Simulation summary

Q: What does DFT-PBEsol give for Ba2MgCaSe4 in P2/m?
A: The static k value is 16.6.

Task: estimate the DFT-PBEsol result for As₂Ca₂Sr in P-3m1 (+1.2% isotropic strain within the (0001) plane).
Answer: static k value 15.0

Q: What does DFT-PBEsol give for LuInB2O6 in R-3?
A: The static k value is 11.3.

Q: What does DFT-PBEsol give for LiO₄SbZn in I-4?
A: The static k value is 7.0.

Task: estimate the DFT-PBEsol result for InSbO₄ (indium antimonate) in P2₁/c (remark: doubtful).
Answer: static k value 13.2

Task: estimate the r2SCAN+D3(BJ)-ATM result for NaAl2BiO6 in R3 (on the lattice of NaTi2BiO6) (remark: doubtful).
Answer: static k value 16.4

Task: estimate the DFT-PBEsol result for Br₂Cl₂HgNa₂ in Cmmm.
Answer: static k value 7.5

Task: estimate the DFT-PBEsol result for InP (indium phosphide) in P4₂/mnm (remark: doubtful).
Answer: static k value 12.9
In experiments on InP (cubic, F-43m), the static permittivity is 12.4.

Q: What does DFT-r2SCAN give for Cl₄F₄K₃Rb in Amm2?
A: The static k value is 7.3.

Task: estimate the DFT-PBEsol result for Lu₂Nb₂O₅S₃ in P1.
Answer: static k value 30.6

Task: estimate the DFT-PBEsol result for Mg5S3SeTe in Imm2 (at 1 GPa).
Answer: static k value 7.1

Q: What does DFT-PBEsol give for Al₅AsP₂Sb₂ in I-4m2 (remark: doubtful)?
A: The static k value is 12.1.

Q: What does DFT-PBEsol give for AgCsRbSb in Ama2 (+1.5% isotropic strain within the (001) plane) (remark: doubtful)?
A: The static k value is 12.6.

Q: What does DFT-PBEsol give for LiLuO₆Si₂ in R-3?
A: The static k value is 11.2.

Q: What does r2SCAN+D4 give for CuAlSe₂ (copper aluminum diselenide) in P4₂/m?
A: The static k value is 6.5.
Measurements on CuAlSe2 (I-42d) find a static permittivity of 8.28 (in the basal plane, polarised infrared reflectivity).

Q: What does DFT-PBEsol give for BeMg₄Se₅ in I-4?
A: The static k value is 7.7.

Q: What does DFT-PBEsol give for TlSbF6 in C2/m (-0.5% biaxial strain in the (001) plane)?
A: The static k value is 7.5.

Q: What does DFT-PBEsol give for HgNa₂Se₂ in I4/mmm (+0.8% isotropic strain within the (001) plane)?
A: The static k value is 8.0.

Q: What does DFT-PBEsol give for CuNaSe in Cmcm?
A: The static k value is 11.4.

Q: What does DFT-r2SCAN give for CaSr3S4 in P4/mmm?
A: The static k value is 11.4.

Task: estimate the DFT-r2SCAN result for Al₃O₆Y in R-3.
Answer: static k value 12.8

Task: estimate the DFT-PBEsol result for Br₅Li₃Tl₂ in C2/m (-0.5% isotropic strain within the (001) plane).
Answer: static k value 14.1

Task: estimate the DFT-PBEsol result for HMgPRa in P3m1 (+1% (0001) biaxial strain, out-of-plane dimension fixed).
Answer: static k value 15.6

Task: estimate the DFT-r2SCAN result for Cs₃F₆Rh in R-3.
Answer: static k value 6.8